At the PET-OMat-S (machine-learned potential) level, ZrNbRu2Si2 (space group No. 6) (+2% biaxial strain in the (010) plane, other dimensions held) shows an energy relative to the unstrained cell of 16.69 meV/atom and a mean in-plane stress, positive in tension of 8.128 GPa. At the PET-OMAD-S (machine-learned potential) level, Ga7AlP3As5 (space group No. 8) (-1.5% uniaxial strain along [001]) shows a volume of 22 Å³/atom. At the LDA level, MgZn5O6 (space group P3m1) (+2% biaxial strain in the (0001) plane) shows a computed smallest direct gap of 0.986 eV. According to PBE, HfZrN2 (space group No. 12) (C2/m order with 50% unlike pairs) has a formation energy of -1.8 eV/atom. At the PET-MAD-S 1.6 (machine-learned potential) level, In3BN4 (space group No. 8) shows a formation energy of 0.0 eV/atom. At the r2SCAN level, Sc5AlN6 (space group No. 12) shows a volume of 11 Å³/atom. According to MACE-MPA-0+D3(BJ) (machine-learned potential), ZnSnO3 (zinc tin trioxide) (space group No. 12) has a formation energy of -1.6 eV/atom. According to r2SCAN+D4, Rb5Hg3 (space group P3m1) has a density of states within about 0.2 eV of the Fermi level of 0.601 states/eV per atom. According to LDA, TaCl5 (tantalum(V) chloride) (space group No. 14) (remark: doubtful: it includes the strain energy of another functional's geometry) has a formation energy of -1.4 eV/atom. When TaCl5 (C2/m) is measured, the formation enthalpy is -206 kcal/mol, or -1.489 eV/atom. According to PBE, Fe3Co5B4 (space group No. 38) (+2% uniaxial strain along [010]) has a density of states within about 0.4 eV of the Fermi level of 0.890 states/eV per atom, a spin polarisation near the Fermi level of -39.42 %, a largest spin moment on one atom of 2.133 μB, an energy relative to the unstrained cell of 2.065 meV/atom and a uniaxial stress, positive in tension of 4.334 GPa. According to PBE, β-TaNO (space group P21/c) (+2% uniaxial strain along [100]) has a volume of 11 Å³/atom. Experimentally, unstrained TaNO (P21/c) has a volume of 10.66 Å³/atom (diffraction). At the SevenNet-0 (machine-learned potential) level, SnO2 (tin(IV) oxide) (space group No. 20) shows a formation energy of -1.3 eV/atom. In experiments on SnO2 (rutile, P42/mnm), the formation enthalpy is -138.8 kcal/mol.